GGA-PBE predicts that LiZnP in F-43m (+0.75% uniaxial strain along [110]) (remark: doubtful) has a conduction-band effective mass of 0.33 m0.
vdW-DF-cx gives ordered Sn0.1Si0.4Ge0.5 in Imm2 (remark: doubtful) a conduction-band effective mass of 0.27 m0.
DFT-LDA predicts that CSiO4 in Imm2 (at 7.5 GPa) has a conduction-band effective mass of 1.06 m0.
r²SCAN gives NaCl-type rubidium bromide a conduction-band effective mass of 0.39 m0.
r2SCAN+rVV10 predicts that Ge3Si11 in Imm2 has a conduction-band effective mass of 0.28 m0.
GGA-PBEsol gives wurtzite CdTe in P63mc (-3% biaxial strain in the (0001) plane, other dimensions held) a conduction-band effective mass of 0.07 m0. Experimentally, unstrained CdTe (zincblende, F-43m) has an electron mass of 0.11 m_e (300 K).
mBJ gives Al3N2P in Imm2 a conduction-band effective mass of 0.35 m0.
GGA-PBEsol gives IGZO in R3m (-4.5% uniaxial deformation along [0001], cell otherwise fixed) a conduction-band effective mass of 0.21 m0. Experimentally, unstrained InGaZnO4 (R-3m) has an electron mass of 0.2 m_e (Seebeck coefficient against carrier density).